Simulation summary

Calculations on cubic MoC (molybdenum monocarbide) (Pm-3m) with DFT (r2SCAN) yield a net magnetization of 0.00 μB/atom.
Calculations on rhombohedral LaSm2Th4N7 (01-18) (R-3m) with DFT (r2SCAN) yield a WF of 2.27 eV.
With DFT (r2SCAN), we obtain for Pt2Cu5Ge (Pbam) a net magnetization of 0.00 μB/atom.
Calculations on CeTh7O16 (Fm-3m) with hybrid DFT (HSE06) yield a calculated E_g of 3.74 eV.
With Boltzmann equation in r²SCAN+U, we obtain for trigonal CuBe4O4F (P-3m1) (temperature: 300, grain: 20) an average lattice thermal conductivity at 300 K from the Boltzmann transport equation with r2SCAN+U of 106.04 W/m·K, a lowest directional κ_L at 300 K (r2SCAN+U, phonon BTE) of 40.84 W/m·K, a r2SCAN+U Boltzmann-transport phonon thermal conductivity anisotropy factor (highest/lowest direction) at T = 300 K of 3.39, a mean relative phonon linewidth at 300 K (BTE, r2SCAN+U) of 0.38 %, an off-diagonal share of the phonon thermal conductivity at 300 K in an r2SCAN+U BTE calculation of 0.13 % and an orientationally averaged lattice contribution to the thermal conductivity for a crystallite size of 20 nm at 300 K (DFT+U, r2SCAN functional) of 26.5 W/m·K.
With r²SCAN+rVV10, we obtain for Ti2Co2SnTe (P-4m2) (temperature: 300) a LTC in the direction of easiest heat flow at 300 K from the phonon Boltzmann equation at the r2SCAN level of 21.01 W/m·K, an isotropic average of the lattice thermal conductivity tensor at 300 K without isotopic disorder (phonon Boltzmann equation, r2SCAN meta-GGA) of 21.43 W/m·K, a 4-phonon to total scattering rate ratio for heat-carrying modes (phonon BTE, r2SCAN, 300 K) of 3.3 %, a phonon mean free path at 50% cumulative lattice thermal conductivity at 300 K (BTE, r2SCAN) of 82.7 nm, a r2SCAN phonon thermal conductivity in the a direction at 300 K from Boltzmann transport theory of 21.01 W/m·K and a κ_L along b at 300 K (r2SCAN, phonon BTE) of 21.01 W/m·K.
Calculations on the (10-1) surface of NbP2 (C2/m) with DFT (r2SCAN) yield a WF of 5.32 eV.
Calculations on orthorhombic CrO2 (chromium dioxide) (Pbca) with r²SCAN+U yield an atomic volume of 9.9 Å³/atom. In experiments on CrO2 (P42/mnm), the volume is 9.50 Å³/atom (diffraction).